| compound | symmetry | system | theory | remark | result | observed |
|---|---|---|---|---|---|---|
| InGaN2 | P3m1 | -1% biaxial strain in the (0001) plane | GGA-PBEsol | - | strain energy 2.652 meV/atom; mean in-plane stress (negative in compression) -3.104 GPa | - |
| ScAlZrO5 | Amm2 | at 6 GPa | MS2 | - | calculated electronic band gap 4.67 eV | - |
| AlB2N3 | C2/m | - | LDA | doubtful | hole effective mass m_h* harmonically averaged over directions 1.027 m₀ | - |
| monoclinic K8Cu3Co2O10 | Cm, no. 8 | - | r²SCAN | - | total magnetic moment per atom 0.30 μB/atom | - |
| tetragonal NiY2O4 | I4/mmm, no. 139 | - | r²SCAN | - | mean density of states in a window of roughly ±0.2 eV centred on E_F 0.058 states/eV per atom; spin polarisation near the Fermi level -6.22 %; largest atomic spin magnetic moment 1.642 Bohr magnetons | - |
| cubic PtInAl | F-43m, no. 216 | under biaxial strain of +3.6% in the (001) plane | LDA | - | softest optical mode frequency at q = 0 (negative if unstable) 150.0 cm^-1 | - |
| Au | Fm-3m | - | GGA-PBE | - | Debye temperature (elastic) 130.3 K | Debye temperature = 170 K (fcc, 298 K) |
| MoReTe4 | - | nanosheet | PW91 | - | mean density of states in a window of roughly ±0.2 eV centred on E_F 0.373 states/eV per atom | - |
| rhombohedral MgCdZn4S6 | R3m, no. 160 | under biaxial strain of +0.5% in the (11-20) plane | LDA | - | electron band mass 0.17 m₀ | - |
| cubic gallium(III) antimonide | - | - | GGA-PBE | - | isotropic shear modulus μ (Hill approximation) 28.44 GPa; polycrystalline Young's modulus (Hill) 70.43 GPa; single-crystal elastic constant C11 71.89 GPa; single-crystal elastic constant C12 31.29 GPa; single-crystal elastic constant C44 35.65 GPa; Poisson's ratio (Hill) 0.238 | shear modulus = 34.2 GPa (isotropic average of measured elastic constants), Young's modulus = 76 GPa (sphalerite), C11 = 88.34 GPa (cubic), C12 = 40 GPa, C44 = 43.3 GPa (zincblende, single crystal), Poisson's ratio = 0.31 (zincblende) |
| LiNbO3-type zinc metagermanate | R3c, no. 161 | under biaxial strain of +2% in the (0001) plane | GGA-PBEsol | - | a-axis lattice constant 5.135 Å; unit-cell parameter c 12.90 Å; theoretical density 6.291 g/cm3; ⟨d_NN⟩ 1.920 Å; minimum first-shell distance around O 1.898 Å; distance from oxygen to the furthest atom in its first coordination sphere 2.005 Å | - |
| MoSSe | - | nanosheet, ε = +3.6% along the shortest lattice translation, zero transverse strain | HSE | doubtful | IP 5.64 eV | - |